First-principles data

1T-HfSe$_2$ (#164), -0.5% isotropic strain within the (0001) plane by DFT-HSE06 => calculated smallest direct gap 2.115 eV; vs observed: unstrained HfSe2 (1T, P-3m1): smallest direct gap = 2.02 eV (reflectivity)
BaBrCl (#129) by DFT-PBE => min. optical phonon freq. at Γ (imag. as negative) 38.85 cm⁻¹, mean high-frequency relative permittivity 3.382, mean long-wavelength refractive index 1.839, birefringence Δn (n$_e$ − n$_o$) 0.024
T′-phase CuNd2O4, -3% biaxial strain in the (001) plane by DFT-PBE => total DOS at the Fermi energy 1.648 states/eV per atom, spin polarization near E$_F$ 95.34 %, largest single-site spin moment (m$_{max}$) 2.773 Bohr magnetons, energy difference ΔE with respect to the unstrained lattice 29.75 meV per atom, mean in-plane stress (negative in compression) -12.37 GPa; vs observed: CuNd2O4 (I4/mmm): ordered moment = 1.3 μB (for Nd, roughly, at 0.4 K, by neutron scattering, on a single crystal)
AlAsS$_2$Se$_2$ (#81), +2% [110] uniaxial strain by PBE+D3(BJ) => unit-cell parameter c 8.381 Å, density 3.443 g/cc, avg. NN distance r$_{NN}$ 2.289 Å, d$_{min}$(Al–first shell) 2.277 Å, distance from Al to its farthest first-shell neighbor 2.418 Å, average lateral strain -0.891 %
CuLaOSe (#129), uniaxially strained by +2% along [100], zero transverse strain by DFT (LDA) => calculated smallest direct gap 1.436 eV; vs observed: unstrained CuLaOSe (ZrCuSiAs type, P4/nmm): band gap = 2.8 eV
NbTe4W, freestanding sheet, +4% biaxial strain in its plane by DFT-PBE => workfunction 4.90 eV
Ir$_2$Co$_3$Al$_5$ intermetallic (#187) by DFT-PBE => electronic DOS in a window of about ±0.2 eV centered on the Fermi energy 0.976 states/eV per atom, spin polarization near E$_F$ -2.16 %, largest single-site spin moment (m$_{max}$) 1.788 Bohr magnetons
CoPdSi4 (P4/mmm) by DFT-PBE => electronic DOS in a window of about ±0.2 eV centered on the Fermi energy 0.230 states/eV per atom
MoS$_2$Se$_2$W (#6), +3% equibiaxial strain in (001), other strain components zero by DFT-r2SCAN => harmonic average of the effective mass of holes over crystal directions 0.705 m₀
SnSi7 (P-43m) by GFN1-xTB (tight binding) => K$_0$ 85 GPa
AsO$_4$P (#62), -2% isotropic strain within the (100) plane by r2SCAN+D3(BJ) => distance from P to its farthest first-shell neighbor 1.564 Å, lattice strain Δd/d$_0$ of the (100) planes 1.861 %
Ge5Si3 (P3m1), at 2 GPa by GW (G0W0@PBEsol) => calculated smallest direct gap 0.985 eV
strontium niobium titanium oxide (Sr$_2$NbTiO$_6$) (#87) by DFT-PBE => formation energy -3.01 eV/atom
Be2BiCl (P3m1) by RPBE+D3 => mean atomic volume 21.0 A^3/atom
rubidium potassium tin oxide (RbKSn$_2$O$_3$) (#166), +0.5% isotropic strain within the (0001) plane by DFT-PBEsol => lattice strain Δd/d$_0$ of the (0001) planes -0.104 %
TiTa$_5$Al$_6$ intermetallic (#10), under an applied pressure of 12 GPa by r2SCAN+rVV10 => electronic DOS in a window of about ±0.4 eV centered on the Fermi energy 0.418 states/eV per atom
TaTiNb$_2$Cu$_4$ intermetallic (#99), under an applied pressure of 16 GPa by vdW-DF2 => electronic DOS in a window of about ±0.2 eV centered on the Fermi energy 0.860 states/eV per atom
nickel selenide (NiSe) (#131), +1.5% [001] uniaxial strain by DFT-PBEsol => average Fermi velocity 1.922 10⁵ m/s, energy difference ΔE with respect to the unstrained lattice 1.436 meV per atom, uniaxial stress (tension positive) 1.351 GPa
P$_2$SSeTh$_2$ (#11) by DFT-r2SCAN => lattice constant a 8.132 Å, cell length b 4.035 Å, unit-cell parameter c 8.270 Å, density 7.797 g/cc, avg. NN distance r$_{NN}$ 2.859 Å, β (conventional cell) 90.49 degrees
scandium indium nitride (Sc$_3$InN$_4$) (#12) by DFT-PBE => calculated band gap 0.83 eV
scheelite-type O$_4$VY (#88) by DFT-PBEsol => static dielectric constant 16.4; vs observed: O4VY (I41/amd): static permittivity = 11.03 (polycrystal, microwave TE01δ resonator)
wurtzite CdSe, +1.5% [11$\bar{2}$0] uniaxial strain by DFT-PBE => energy difference ΔE with respect to the unstrained lattice 0.853 meV per atom, uniaxial stress (tension positive) 0.605 GPa
LiC (Immm), +3% biaxial strain in the (010) plane, other dimensions held by PBEsol+D3(BJ) => calculated band gap 2.94 eV
SiGe7 (P3m1) by HSE03 => calculated smallest direct gap 0.564 eV